Compound & Symmetry & System & Method & Result & experiment \\
\hline
Mg₂Pb₂SnS₅ & R3m & external pressure of 1 GPa & r²SCAN & lattice constant a 3.944 Å; lattice constant c 49.64 Å; density 5.527 g/cm³; mean distance to the nearest neighbour 2.758 Å; shortest distance from Pb to its first shell of neighbours 2.926 Å; longest distance from Pb to its first shell of neighbours 2.959 Å & - \\
SiTe₂ & Ibam & +0.75% (001) biaxial strain & r2SCAN+D3(BJ) & lattice constant a 6.825 Å; lattice constant b 9.626 Å; lattice constant c 6.434 Å; density 4.452 g/cm³; mean distance to the nearest neighbour 2.522 Å; shortest distance from Si to its first shell of neighbours 2.522 Å & unstrained SiTe2 (CdI2 type, P-3m1): density 4.39 g/cm³ (pycnometry) \\
Be₃Hg₂ZnS₆ & P3m1 & - & r²SCAN & lattice constant a 3.692 Å; lattice constant c 19.02 Å; density 5.073 g/cm³; mean distance to the nearest neighbour 2.215 Å; shortest distance from Hg to its first shell of neighbours 2.445 Å; longest distance from Hg to its first shell of neighbours 2.524 Å & - \\
BeZn₂Se₂Te & P3m1 & - & r²SCAN & lattice constant a 4.007 Å; lattice constant c 9.791 Å; density 5.188 g/cm³; mean distance to the nearest neighbour 2.376 Å & - \\
Mg3BN3 & P63/mmc & -1.5% uniaxial strain along [1-100] & r²SCAN & lattice constant a 3.502 Å; lattice constant c 16.03 Å; density 2.425 g/cm³; mean distance to the nearest neighbour 1.737 Å; shortest distance from N to its first shell of neighbours 1.339 Å; longest distance from N to its first shell of neighbours 2.041 Å & Mg3BN3 (hexagonal, Mg3BN3(I), low-pressure phase, P63/mmc): density 2.4 g/cm³ (calculated from lattice parameters); unstrained Mg3BN3 (P63/mmc): a = 3.545, c = 16.035 Å (diffraction) \\
V₃AlC₂ & P6₃/mmc & - & r²SCAN & lattice constant a 2.903 Å; lattice constant c 17.87 Å; density 5.191 g/cm³; mean distance to the nearest neighbour 2.130 Å & - \\
La₄Pd₃O₈ & I4/mmm & - & r²SCAN & lattice constant a 4.140 Å; lattice constant c 25.69 Å; density 7.564 g/cm³; mean distance to the nearest neighbour 2.223 Å; shortest distance from O to its first shell of neighbours 2.070 Å; longest distance from O to its first shell of neighbours 2.398 Å & - \\
BaAg2SnS2Se2 & C2 & +2% biaxial strain in the (001) plane & HSE & lattice constant a 11.11 Å; lattice constant b 7.588 Å; lattice constant c 6.977 Å; density 5.157 g/cm³; mean distance to the nearest neighbour 2.576 Å; shortest distance from Ag to its first shell of neighbours 2.462 Å & - \\
IrSnTe & P21/c & -3% biaxial strain in the (001) plane & r²SCAN & lattice constant a 6.501 Å; lattice constant b 6.408 Å; lattice constant c 6.819 Å; density 11.15 g/cm³; mean distance to the nearest neighbour 2.595 Å; shortest distance from Te to its first shell of neighbours 2.578 Å & - \\
tetragonal SrHfO3 & I4/mcm & +1.5% biaxial strain in the (110) plane & r²SCAN & lattice constant a 5.765 Å; lattice constant c 8.419 Å; density 7.459 g/cm³; mean distance to the nearest neighbour 2.196 Å; shortest distance from O to its first shell of neighbours 2.065 Å; longest distance from O to its first shell of neighbours 2.105 Å & unstrained SrHfO3 (perovskite): density 7.74 g/cm³ (from unit-cell volume) \\
Ga₆P₃As₂Sb & Pmm2 & - & r²SCAN & lattice constant a 3.985 Å; lattice constant b 3.985 Å; lattice constant c 16.91 Å; density 4.842 g/cm³; mean distance to the nearest neighbour 2.422 Å & - \\
TiF & R-3m & +1% (0001) biaxial strain & r2SCAN+D3(BJ) & lattice constant a 2.974 Å; lattice constant c 20.42 Å; density 4.259 g/cm³; mean distance to the nearest neighbour 2.098 Å; shortest distance from F to its first shell of neighbours 2.098 Å; longest distance from F to its first shell of neighbours 2.098 Å & - \\
Zn2STe & P3m1 & +2% uniaxial strain along [11-20] & HSE & lattice constant a 4.097 Å; lattice constant c 13.34 Å; density 4.909 g/cm³; mean distance to the nearest neighbour 2.449 Å; shortest distance from Te to its first shell of neighbours 2.587 Å; longest distance from Te to its first shell of neighbours 2.656 Å & - \\
Ti₆O & P-31m & - & r²SCAN & lattice constant a 5.103 Å; lattice constant c 4.726 Å; density 4.723 g/cm³; mean distance to the nearest neighbour 2.088 Å; shortest distance from O to its first shell of neighbours 2.088 Å; longest distance from O to its first shell of neighbours 2.088 Å & a = 5.13, c = 4.74 Å (diffraction) \\
Cu₂ZnGeTe₃S & Cm & ε_[010] = +3.6%, uniaxial & r²SCAN & lattice constant a 8.230 Å; lattice constant b 8.601 Å; lattice constant c 6.992 Å; density 5.607 g/cm³; mean distance to the nearest neighbour 2.417 Å; shortest distance from S to its first shell of neighbours 2.286 Å & - \\
In₃Al₂AsSb₄ & R3m & - & r²SCAN & lattice constant a 4.467 Å; lattice constant c 54.65 Å; density 5.067 g/cm³; mean distance to the nearest neighbour 2.682 Å; shortest distance from As to its first shell of neighbours 2.458 Å; longest distance from As to its first shell of neighbours 2.704 Å & - \\
Ta₂O₅ & C2/m & -2% (100) biaxial strain & r²SCAN & lattice constant a 8.486 Å; lattice constant b 6.629 Å; lattice constant c 5.491 Å; density 6.165 g/cm³; mean distance to the nearest neighbour 1.861 Å; shortest distance from Ta to its first shell of neighbours 1.839 Å & unstrained Ta2O5 (rhombic): density 8.2 g/cm³ \\
ZrPt₂SSe₅ & P3m1 & ε_[0001] = +0.75%, uniaxial & r2SCAN+D3(BJ) & lattice constant a 3.704 Å; lattice constant c 16.67 Å; density 7.615 g/cm³; mean distance to the nearest neighbour 2.545 Å; shortest distance from S to its first shell of neighbours 2.435 Å; longest distance from S to its first shell of neighbours 2.435 Å & - \\
MgGa₂GeN₄ & I-4 & - & r²SCAN & lattice constant a 4.506 Å; lattice constant c 9.097 Å; density 5.258 g/cm³; mean distance to the nearest neighbour 1.919 Å & - \\
HfSnO₄ & I-4m2 & +0.8% (110) biaxial strain & r²SCAN & lattice constant a 3.956 Å; lattice constant c 10.67 Å; density 7.186 g/cm³; mean distance to the nearest neighbour 2.050 Å; shortest distance from Hf to its first shell of neighbours 2.053 Å; longest distance from Hf to its first shell of neighbours 2.139 Å & - \\
MnBeZn₂O₄ & I-42m & - & HSE & lattice constant a 4.483 Å; lattice constant c 8.489 Å; density 5.035 g/cm³; mean distance to the nearest neighbour 1.792 Å; shortest distance from Zn to its first shell of neighbours 1.974 Å; longest distance from Zn to its first shell of neighbours 1.974 Å & - \\
LaRu2SiAs & I4mm & at 6 GPa & r²SCAN & lattice constant a 4.181 Å; lattice constant c 9.970 Å; density 8.460 g/cm³; mean distance to the nearest neighbour 2.542 Å; shortest distance from La to its first shell of neighbours 3.220 Å; longest distance from La to its first shell of neighbours 4.181 Å & - \\
RuPt2NiAl4 & Cmmm & - & r²SCAN & lattice constant a 5.745 Å; lattice constant b 12.16 Å; lattice constant c 3.067 Å; density 10.20 g/cm³; mean distance to the nearest neighbour 2.555 Å & - \\
CdGaSbS & R3m & -2.4% (11-20) biaxial strain & HSE & lattice constant a 4.209 Å; lattice constant c 20.27 Å; density 5.276 g/cm³; mean distance to the nearest neighbour 2.448 Å; shortest distance from Ga to its first shell of neighbours 2.313 Å; longest distance from Ga to its first shell of neighbours 2.610 Å & - \\
Rb₂PdF₆ & P-3m1 & external pressure of 5 GPa & r²SCAN & lattice constant a 5.713 Å; lattice constant c 4.549 Å; density 5.053 g/cm³; mean distance to the nearest neighbour 2.105 Å; mean distance from the Rb site to its 12 nearest neighbours 2.854 Å & - \\
Ba₄Si₂SeS₇ & P1 & - & r²SCAN & lattice constant a 6.680 Å; lattice constant b 6.844 Å; lattice constant c 8.985 Å; density 3.885 g/cm³; mean distance to the nearest neighbour 2.427 Å & - \\
Mg₅Pd & P-62m & - & r²SCAN & lattice constant a 5.282 Å; lattice constant c 4.826 Å; density 3.246 g/cm³; mean distance to the nearest neighbour 2.931 Å & - \\
CaIn₂SiGe & C2/m & - & r²SCAN & lattice constant a 16.50 Å; lattice constant b 4.430 Å; lattice constant c 7.631 Å; density 4.974 g/cm³; mean distance to the nearest neighbour 2.757 Å; β of the conventional cell 117.5 ° & - \\
Au5Ag & Cmmm & -1% uniaxial strain along [010] & r²SCAN & lattice constant a 4.112 Å; lattice constant b 12.41 Å; lattice constant c 4.104 Å; density 17.32 g/cm³; mean distance to the nearest neighbour 2.905 Å; shortest distance from Ag to its first shell of neighbours 2.905 Å & - \\
AgCNS & Pnnm & - & HSE & lattice constant a 7.201 Å; lattice constant b 11.48 Å; lattice constant c 4.271 Å; density 3.121 g/cm³; mean distance to the nearest neighbour 1.546 Å; shortest distance from C to its first shell of neighbours 1.158 Å & a = 7.043, b = 11.219, c = 4.083 Å (diffraction, on the paper's own axes); AgCNS (C2/c): density 3.746 g/cm³ \\
MgTlBiCl₆ & P312 & - & r²SCAN & lattice constant a 6.830 Å; lattice constant c 6.941 Å; density 3.851 g/cm³; mean distance to the nearest neighbour 2.622 Å; shortest distance from Bi to its first shell of neighbours 2.724 Å; longest distance from Bi to its first shell of neighbours 2.724 Å & - \\
Ba₂LaTaO₆ & P2₁/c & - & r²SCAN & lattice constant a 6.160 Å; lattice constant b 6.099 Å; lattice constant c 10.54 Å; density 7.082 g/cm³; mean distance to the nearest neighbour 2.180 Å; β of the conventional cell 125.2 ° & - \\